Simulation summary

SCAN predicts that SnPtTe4 (Imma) (remark: doubtful) has a density of states within about 0.4 eV of the Fermi energy of 0.359 states/eV per atom. rVV10 predicts that monoclinic C8H32B6CrO2 (P21/c) (at a pressure of 6 GPa) (remark: not the ground state; doubtful: a reported test of magnetic order or of stability may not show what is said of it) has a net spin moment of 0.04 μ_B/atom. r2SCAN predicts that monoclinic zirconium(IV) oxide (uniaxial [001] strain of -4.5%) has a maximum first-shell O–neighbour separation r_max of 2.219 Å and a mean strain normal to the load axis of 0.757 %. PBEsol predicts that orthorhombic niobium vanadium chromium nitride NbV2CrN4 (Cmmm) has a formation enthalpy of -0.96 eV per atom. PBEsol gives FeRh2In (P4/mmm) (P4/mmm order with 33% unlike pairs) a density of states within about 0.4 eV of the Fermi energy of 0.826 states/eV per atom, an electron spin polarization in an energy window around E_F of -64.43 %, a maximum spin magnetic moment on a single atom of 3.168 μ_B, a spin-orbit-induced magnetic anisotropy energy (positive for an easy axis) of -0.156 meV per atom, a MAE density (easy axis if positive) of -1.715 MJ/m³ and an orbital magnetic moment of the most magnetic element of 0.052 μ_B. HSE06 predicts that trigonal Pt-Ni-Ir-Al compound Pt2NiIrAl6 (P3m1) has a calculated energy gap of 0.00 eV. HSE06 gives monoclinic HfSe2Te6V2Zr (Pm) a net spin moment of 0.32 μ_B/atom. PET-OMat-S (machine-learned potential) predicts that Mg6S5Te (R3) has an elastic modulus C44 of 16.15 GPa, a Hill-averaged Poisson ratio of 0.344, a v_L (polycrystal) of 5.441 km s⁻¹, a transverse elastic wave velocity in the polycrystal of 2.653 km s⁻¹ and a Debye temperature from elastic wave velocities of 304.8 K. PET-MAD-S 1.6 (machine-learned potential) predicts that tetragonal lead mercury selenide Pb4HgSe5 (I4/mmm) has a shear modulus (VRH average) of 20.84 GPa, a polycrystalline Young's modulus (Hill) of 54.52 GPa, an elastic modulus C11 of 68.54 GPa, an elastic modulus C12 of 37.58 GPa, an elastic modulus C13 of 30.42 GPa and an elastic modulus C33 of 94.31 GPa. PBEsol gives orthorhombic Mg-Li-Mn-Ni compound MgLi5Mn3Ni3 (Imm2) a formation enthalpy of 0.34 eV per atom. MACE-MPA-0 (machine-learned potential) predicts that orthorhombic Co-Ni-Pd compound Co4Ni2Pd3 (Immm) has a bulk modulus B_0 of 177 GPa. AM05 gives MnCoGe (I4mm) (remark: doubtful: it includes the strain energy of another functional's geometry) a formation enthalpy of -0.01 eV per atom. r2SCAN predicts that trigonal gold indium antimonide Au2In2Sb (P3m1) (at a pressure of 1 GPa) has a density of states within about 0.2 eV of the Fermi energy of 0.373 states/eV per atom. PBE predicts that BaMnSi (P213) has a volume per atom of 26.0 Å^3/atom. optB88-vdW gives tetragonal Ni-Ga compound NiGa2 (P4/mmm) a volume per atom of 15.7 Å^3/atom. LAK gives tetragonal cesium tantalum niobium nitride Cs4TaNb3N8 (P-4) a calculated minimum vertical band gap of 2.355 eV. PBEsol predicts that Al2SbBi (R-3m) has a bulk modulus B_0 of 62 GPa. PET-OMat-S (machine-learned potential) gives monoclinic Al3BInN5 (Cm) a formation enthalpy of -0.90 eV per atom. PBEsol+SOC predicts that KFeO3 (Pm-3m) (spins up-up-down) has a net spin moment of 0.33 μ_B/atom. r2SCAN gives tetragonal GeMn2Ni4Si (P4/mmm) a net spin moment of 1.18 μ_B/atom. PBEsol predicts that trigonal GeLaLuN2O2 (P3m1) has a formation enthalpy of -1.79 eV per atom. MACE-MPA-0 (machine-learned potential) gives tetragonal tungsten germanide WGe (P4/nmm) a shear modulus (VRH average) of 116.1 GPa, a polycrystalline Young's modulus (Hill) of 294.7 GPa, an elastic modulus C11 of 363.3 GPa, an elastic modulus C12 of 182.0 GPa, an elastic modulus C13 of 142.3 GPa and an elastic modulus C33 of 279.9 GPa. vdW-DF-cx gives hexagonal Pd-Sn compound PdSn (P6/mmm) (lattice parameters set to AgSn values) (remark: doubtful) a density of states within about 0.2 eV of the Fermi energy of 0.732 states/eV per atom. HSE06 predicts that tetragonal CoFe4MnNi2Pt4 (P4mm) (remark: doubtful: the cell isn't fully relaxed) has a calculated energy gap of 0.00 eV. RS-DDH gives monoclinic Br2ClCs2IPd (Pm) a calculated energy gap of 4.06 eV. LDA predicts that monoclinic BaGe3Te4 (Pm) has a direction-averaged hole mass m_h (harmonic mean) of 0.426 m_0. OFR2 predicts that monoclinic F2NiS2 (C2/m) has a net spin moment of 0.36 μ_B/atom. PET-OMat-S (machine-learned potential) predicts that orthorhombic titanium vanadium oxide Ti3VO8 (C222) ((100) in-plane biaxial strain of -2.25%) has a volume per atom of 11.4 Å^3/atom. r2SCAN gives orthorhombic rubidium palladium platinum oxide Rb2PdPtO4 (Amm2) ((100) in-plane biaxial strain of +1.2%) a lattice parameter a of 5.974 Å, a unit-cell parameter b of 4.829 Å, a unit-cell edge length c of 12.19 Å, a ρ_calc of 5.066 g/cc, a ⟨d_NN⟩ of 2.190 Å and a shortest O–neighbor distance in the first coordination shell of 1.964 Å. PET-MAD-S 1.6 (machine-learned potential) predicts that AgY3As2Te2 (P-4m2) has a volume per atom of 31.5 Å^3/atom. TPSS gives VRh2Ga (I4/mmm) a net spin moment of 0.11 μ_B/atom. r2SCAN+D3(BJ) predicts that orthorhombic C10H6N4O4 (Fmmm) (at a pressure of 1 GPa) has a lattice parameter a of 5.728 Å, a unit-cell parameter b of 8.797 Å, a unit-cell edge length c of 17.11 Å, a ρ_calc of 1.896 g/cc, a ⟨d_NN⟩ of 1.179 Å and a shortest N–neighbor distance in the first coordination shell of 1.054 Å. Measurements on C10H6N4O4 (Fmmm) find a = 6.117, b = 8.97, c = 17.25 Å (293 K, diffraction, on the paper's own axes).